When phase III KNO3 (uniaxial strain ε = +1% along [1-100]) is calculated with DFT (LDA) (remark: doubtful: it relaxed to a cell whose proportions differ from the given one's by over 8%), the cell volume per atom is 13.2 Å³ per atom. In experiments on unstrained KNO3 (R3m), the volume is 15.92 Å³/atom (diffraction).

When TiSiC2 in P3m1 (+2.4% equibiaxial strain in (0001)) is calculated with DFT-PBE, the length of lattice vector a is 3.274 Å, the unit-cell parameter c is 21.09 Å, the crystallographic density Dx is 3.392 g/cc, the average nearest-neighbor distance ⟨dNN⟩ is 1.956 Å, the minimum first-shell coordination distance d_min of Si is 1.895 Å and the maximum first-shell Si–neighbour separation r_max is 1.984 Å.

When CdZn5S6 in R3m (uniaxial strain ε = +1% along [0001]) is calculated with DFT-PBEsol, the calculated minimum vertical band gap is 1.503 eV.

We ran DFT-PBE on ordered Mg0.375Zn0.625O in P3m1 ([11-20], [0001] shear strain component = +1.5%) and found that its mh* (harmonic average over directions) is 0.908 m0.

When Ge2Sb2S5 in Cm is calculated with DFT-PBEsol (remark: doubtful: the gap is so narrow that the bands may be crossed or inverted), the calculated minimum vertical band gap is 0.103 eV.

When Ag5Pb2O6 in P-31m (uniaxial strain ε = -1.2% along [0001]) is calculated with vdW-DF-C09, the cell volume per atom is 15.2 Å³ per atom. When unstrained Ag5Pb2O6 (P-31m) is measured, the volume is 15.03 Å³/atom (diffraction).

We ran DFT-PBE on HfNbO4 in R-3m (uniaxial strain ε = +3.6% along [0001]) and found that its density of states within about 0.2 eV of the Fermi energy is 0.886 states/eV per atom, its energy difference ΔE with respect to the unstrained lattice is 5.526 meV atom⁻¹ and its longitudinal stress in uniaxial tension (+) or compression (−) is 5.508 GPa.

When BaCaTi2O6 in P4mm is calculated with DFT-PBE (remark: doubtful), the mh* (harmonic average over directions) is 1.398 m0, the VRH Poisson's ratio is 0.250 and the aggregate compressional wave velocity VP is 5.225 km s⁻¹.

When YNi2B2C in I4/mmm is calculated with DFT-PBE, the cell volume per atom is 10.9 Å³ per atom.

We ran DFT-PBE on an ultrathin sheet of NbSSe (at the lattice parameters of MoSSe) and found that its calculated band gap Eg is 0.00 eV.

We ran DFT-PBEsol on ordered Ta0.5Nb0.5N in P-6m2 (+3% equibiaxial strain in (0001)) and found that its cell volume per atom is 10.9 Å³ per atom.

We ran DFT-PBEsol on TaV2W3 in Cmmm (remark: doubtful: the k-mesh, or the interpolation on it, may be too coarse) and found that its density of states within about 0.2 eV of the Fermi energy is 0.817 states/eV per atom.

When LiScHf2O6 in Pmm2 is calculated with DFT-PBEsol, the E_form is -3.20 eV per atom.

We ran Stillinger-Weber (force field) on Cd2Zn3S3Se2 in R3m and found that its lowest zone-center optical phonon frequency (negative if imaginary) is 43.50 1/cm.

We ran SevenNet-0 (machine-learned potential) on PdNi6AuIn4 in Pmm2 (remark: without LO-TO splitting) and found that its maximum zone-center phonon frequency (no LO-TO splitting) is 244 1/cm.

We ran DFT-PBEsol on an ultrathin sheet of VMoSe4 (remark: doubtful) and found that its workfunction is 5.48 eV.

When layered LiCoO2 in R-3m is calculated with DFT-PBEsol, the length of lattice vector a is 2.816 Å, the unit-cell parameter c is 13.80 Å, the crystallographic density Dx is 5.145 g/cc and the average nearest-neighbor distance ⟨dNN⟩ is 1.951 Å. Measurements on it find a = 2.817, c = 14.059 Å (powder) and a density of 5.1 g/cm³.

We ran SevenNet-0 (machine-learned potential) on HfSnSi2O8 in I-4m2 and found that its cell volume per atom is 11.1 Å³ per atom.

When ordered PtSe1.75Te0.25 in Cm (-2.4% biaxial (001) strain at constant perpendicular cell length) is calculated with rev-vdW-DF2, the calculated band gap Eg is 0.00 eV.

When Rh is calculated with DFT-PBEsol, the C44 is 213.4 GPa, the VRH Poisson's ratio is 0.253, the aggregate compressional wave velocity VP is 6.492 km s⁻¹, the transverse wave speed cT in a polycrystalline solid is 3.733 km s⁻¹ and the θD from the mean sound velocity is 517.9 K. In experiments on it, the C44 is 184 GPa (fcc, 300 K), the Poisson's ratio is 0.26 (polycrystal, 295 K), the longitudinal speed of sound is 6194 m/s (fcc), the transverse speed of sound is 3.64 km/s and the Debye temperature is 500 K (calorimetric, low-temperature heat capacity).

We ran PET-OMAD-S (machine-learned potential) on SrAg2Si2 in I4/mmm (-2% equibiaxial strain in (001)) and found that its cell volume per atom is 19.1 Å³ per atom. In the lab, unstrained SrAg2Si2 (I4/mmm) shows a volume of 20.11 Å³/atom (diffraction).

When ordered Sc0.8In0.2N in C2/m is calculated with DFT-r2SCAN, the E_form is -1.74 eV per atom.

We ran DFT-PBE on ordered In0.5Al0.5Sb in R3m (at p = 2 GPa) and found that its calculated band gap Eg is 0.44 eV.

We ran HSE03 on InGa2N3 in Imm2 and found that its calculated minimum vertical band gap is 1.454 eV.